First-principles data

| compound | space group | case | theory | remark | result | experiment |
|---|---|---|---|---|---|---|
| Cd2Hg2S3Se | Pmm2 | - | PBEsol+D3(BJ) | doubtful: it includes the strain energy of another functional's geometry | E<sub>form</sub> -0.39 eV/atom | - |
| MgCd<sub>2</sub>ZnS<sub>2</sub>O<sub>2</sub> | Amm2, orthorhombic | neutral interstitial Zn, 32-atom supercell, elemental reference states | PW91 | doubtful: it includes the strain energy of another functional's geometry | formation enthalpy 1.85 eV | - |
| VMnO<sub>3</sub> | R32, rhombohedral | - | PBEsol | - | a 5.059 angstrom; c-axis lattice parameter 13.56 angstrom; D<sub>calc</sub> 5.103 g/cm3; ⟨d<sub>NN</sub>⟩ 1.960 angstrom; Mn–neighbour distance averaged over the 6 closest atoms 2.069 angstrom | - |
| TiSiO<sub>4</sub> | I4<sub>1</sub>md, tetragonal | - | PBE0 | - | theoretical band gap E<sub>g</sub> 4.12 eV | - |
| ScInN2 | P2/m | C substituting for N (site 3 of 4), 1 in 12 | LDA | doubtful | total spin magnetic moment of the cell 0.110 μB; highest spin magnetic moment among all atomic sites 0.026 μB | - |
| SrBaIrO<sub>4</sub> | I4mm, tetragonal | - | PBEsol | doubtful | density of states within about 0.4 eV of the Fermi energy 0.433 states/eV per atom; spin polarization ratio near the Fermi energy -6.29 %; highest spin magnetic moment among all atomic sites 0.170 μB | - |
| Sc<sub>6</sub>Al<sub>3</sub>InN<sub>10</sub> | Amm2, orthorhombic | - | PET-OMat-S (machine-learned potential) | - | highest phonon frequency at q = 0 for the cell used in the calculation 746.2 cm⁻¹ | - |
| LiMgN | P4<sub>2</sub>/mmc, tetragonal | - | PBE | - | theoretical minimum direct band gap 2.156 eV | LiMgN (alloy, Fm-3m): band gap = 3.3 eV |
| CaCdGeP2 | P63mc | (11-20) surface, 4.0 Å film | PBE | - | conduction band minimum below the vacuum level 3.79 eV | - |
| RuNiCu | I4mm | (110) surface, 5.5 Å film | PBE | - | vacuum work function 4.75 eV | - |
| In3AsSb2 | Imm2 | (010) surface, 20.3 Å film | HSE06 | - | valence band maximum below the vacuum level 4.92 eV | - |
| NbSi | Fm-3m, cubic | - | PBEsol | - | density of states within about 0.4 eV of the Fermi energy 0.675 states/eV per atom | - |
| face-centered cubic Au | - | Mn at a substitutional site, 1 out of 27 | PBEsol | - | spin polarization ratio near the Fermi energy -12.36 %; total spin magnetic moment of the cell 3.707 μB; highest spin magnetic moment among all atomic sites 3.897 μB | - |
| Ga3Al2N5 | I-4m2 | Zn substituting for Al, 25% Zn | mBJ | - | total spin magnetic moment of the cell 1 μB; highest spin magnetic moment among all atomic sites 0.180 μB | - |
| MgS<sub>2</sub> (11-20) surface | R-3m, rhombohedral | 5.9 Å thick film | r²SCAN | - | valence band maximum below the vacuum level 5.00 eV | - |
| Sn<sub>2</sub>GeSTe<sub>2</sub> (11-20) surface | P3m1, trigonal | 4.2 Å thick film | r²SCAN | - | valence band maximum below the vacuum level 4.93 eV | - |